First-principles data

vdW-DF-cx run on Pd2AuAg (C2/m) finished: B0 = 164 GPa
PBE+D3(BJ) run on P5Br2 (R-3m) finished: E_f = 0.10 eV per atom
vdW-DF-cx run on Ni5AuSn2 (Amm2) finished: average volume per atom = 13.6 Å3/atom
DFT-LDA run on lithium aluminum disulfide (LiAlS₂) (R-3m) finished: lowest zone-centre optic mode frequency (negative when imaginary) = 198.1 1/cm
PET-OMAD-S (machine-learned potential) run on Nb₄TiC₂N₃ (R-3m), at p = 7.5 GPa finished: average volume per atom = 10.3 Å3/atom
SevenNet-l3i5+D3(BJ) (machine-learned potential) run on TaAlCa₂O₆ (P4/mmm) finished: average volume per atom = 11.7 Å3/atom
MACE-MPA-0 (machine-learned potential) run on Ge₂Bi₂SeTe₄ (Cm) finished: average volume per atom = 32.7 Å3/atom
HSE06@PBE run on SnSiO4 (C2) finished: calculated band-gap energy = 4.66 eV
SevenNet-l3i5 (machine-learned potential) run on Ba4Cu2P3Cl3 (C2/m) (remark: doubtful: it relaxed to a cell whose proportions differ from the given one's by over 8%) finished: average volume per atom = 31.3 Å3/atom
HSE06@PBE run on Nb2O5 (P2/m) finished: calculated direct band gap = 4.276 eV [expt.: Nb2O5 (orthorhombic T-phase, Pbam): band gap = 3.42 eV (powder, UV-vis spectroscopy)]
GLLB-SC run on TiO2 (P3221), on the lattice of GeO2 (remark: doubtful) finished: conduction-band effective mass = 3.87 m_0 [expt.: unstrained TiO2 (anatase, I41/amd): electron mass = 1 m_e (approximate)]
MACE-MPA-0 (machine-learned potential) run on VZr (Cmmm) (remark: not the ground state) finished: E_f = 0.29 eV per atom
GFN1-xTB (tight binding) run on MoSSe (P3m1), under biaxial strain of +1.5% in the (0001) plane (remark: doubtful: it relaxed to a cell whose proportions differ from the given one's by over 8%) finished: E_strain = 4.425 meV atom⁻¹, average in-plane stress (σxx + σyy)/2 (tensile > 0) = 2.414 GPa
DFT (PBE) run on Zn₂CdMgO₄ (P1), ordering with P1 symmetry, 60% of pairs unlike finished: density ρ = 5.144 g/cm^3, mean NN distance = 2.016 Å, a = 6.376 Å, length of lattice vector b = 6.756 Å, cell length c = 7.984 Å
DFT (PBEsol) run on NiTiSi₂ (P4/mmm), under biaxial strain of +1.5% in the (001) plane finished: a = 3.832 Å, cell length c = 3.457 Å, density ρ = 5.323 g/cm^3, mean NN distance = 2.580 Å, minimum first-shell distance around Ti = 2.580 Å, longest Ti–neighbour distance in the first coordination sphere = 2.709 Å
GFN1-xTB (tight binding) run on AuAg5Cl6 (R3) finished: c13 = 37.93 GPa, c33 = 57.15 GPa, c44 = 5.21 GPa
MACE-MPA-0 (machine-learned potential) run on Ir₃CoHf₄Sb₄ (P-43m) finished: polycrystalline longitudinal sound velocity = 4.539 km/s, vt (polycrystal) = 2.377 km/s, Debye temperature (elastic) = 289.2 K
DFT (PBEsol) run on YScTi2O7 (C2), +2% uniaxial strain along [100], other dimensions held (remark: doubtful) finished: conduction-band effective mass = 3.21 m_0
HSE06 hybrid DFT run on tin(IV) sulfide (SnS₂) (Fd-3m) finished: calculated direct band gap = 2.137 eV [expt.: SnS2 (P-3m1): smallest direct gap = 2.88 eV (optical measurement)]
DFT (PBE) run on D022 tantalum trialuminide finished: DOS within ~0.2 eV of EF = 0.167 states/eV per atom, ⟨vF⟩ = 3.440 10⁵ m/s
revPBE run on ZrSiC₂ (P6₃mc) finished: harmonic average of the effective mass of holes over crystal directions = 0.674 m_0
PET-MAD-S 1.6 (machine-learned potential) run on monoclinic silver orthovanadate, under biaxial strain of -1.5% in the (001) plane finished: average volume per atom = 14.3 Å3/atom [expt.: unstrained Ag3VO4 (C2/c): volume = 14.55 Å³/atom (153 K, diffraction)]
PBE+SOC run on MoHfS₄, ultrathin sheet, biaxially strained in plane by +0.75% finished: work function φ = 6.21 eV
DFT (PBE) run on Ir₄CuPd (P4/mmm) finished: E_f = 0.74 eV per atom
DFT (PBE) run on Mn3NiSi2 (Pmc21) finished: largest atomic spin magnetic moment = 2.050 Bohr magnetons
TPSS run on RuTiW₂O₈ (P2/m) finished: DOS within ~0.4 eV of EF = 0.436 states/eV per atom
SCAN run on Ni₃Pd₃FeMn (P-4m2) finished: DOS within ~0.2 eV of EF = 0.504 states/eV per atom, spin polarisation near the Fermi level = -44.62 %, largest atomic spin magnetic moment = 3.900 Bohr magnetons
rev-vdW-DF2 run on Ga₃RhLa (I4mm) finished: average volume per atom = 20.1 Å3/atom
PET-OMAD-S (machine-learned potential) run on WHfCSi (R3m) finished: Voigt–Reuss–Hill shear modulus = 24.18 GPa, Young's modulus (Voigt–Reuss–Hill average) = 69.51 GPa, c11 = 257.0 GPa, c12 = 131.8 GPa, c13 = 153.2 GPa, c33 = 286.2 GPa
HSE06@PBE run on thortveitite-type YDS, +3% [001] uniaxial strain finished: calculated band-gap energy = 6.72 eV
GFN1-xTB (tight binding) run on hcp ruthenium metal (P6₃/mmc), -2.4% (10-10) biaxial strain, out-of-plane dimension fixed finished: lowest zone-centre optic mode frequency (negative when imaginary) = 177.7 1/cm
WC run on TaSe2, sheet, +1% uniaxial strain in its plane, at right angles to a shortest lattice vector finished: work function φ = 5.44 eV